Calculated properties

* NbN [#225]: PET-OMAD-S (machine-learned potential) bulk modulus K 352 GPa [experiment: bulk modulus 348 GPa]
* MnFe2CoNi8 [P4/mmm]: PET-OMat-S (machine-learned potential) bulk modulus K 161 GPa
* Hf4Cr2BN [P-3m1]: MACE-MPA-0 (machine-learned potential) bulk modulus K 98 GPa
* InGaBN3 [#8]: PET-OMAD-S+D3(BJ) (machine-learned potential) bulk modulus K 202 GPa
* Ca4BiAs [#107]: MACE-MPA-0 (machine-learned potential) bulk modulus K 32 GPa
* SiGe [P-3m1]: DFT-PBE bulk modulus K 74 GPa
* galena (PbS), at 4 gigapascals: PET-OMat-S (machine-learned potential) bulk modulus K 66 GPa [experiment: PbS (Fm-3m) at ambient pressure: bulk modulus 52.9 GPa]
* PdNi2 [#71]: MACE-MPA-0 (machine-learned potential) bulk modulus K 182 GPa
* Hf2Ge2PI [#99]: PET-OMat-S (machine-learned potential) bulk modulus K 81 GPa
* WMo2N3 [#194]: PET-MAD-S 1.6 (machine-learned potential) bulk modulus K 309 GPa
* KRbMn2O3 [#166]: CHGNet 0.3.0 (machine-learned potential) (remark: not the ground state) bulk modulus K 13 GPa
* zinc-blende AlP: DFT-PBE bulk modulus K 82 GPa [experiment: bulk modulus 95 GPa]
* CuInSn2P4 [#82]: PET-OMAD-S (machine-learned potential) bulk modulus K 71 GPa
* ordered Ge0.5Si0.5O2 [#216]: DFT-r2SCAN bulk modulus K 144 GPa
* Mn4N [#221]: DFT-PBEsol (remark: doubtful) bulk modulus K 254 GPa
* CsCl-type InRh [#221]: DFT-PBEsol bulk modulus K 175 GPa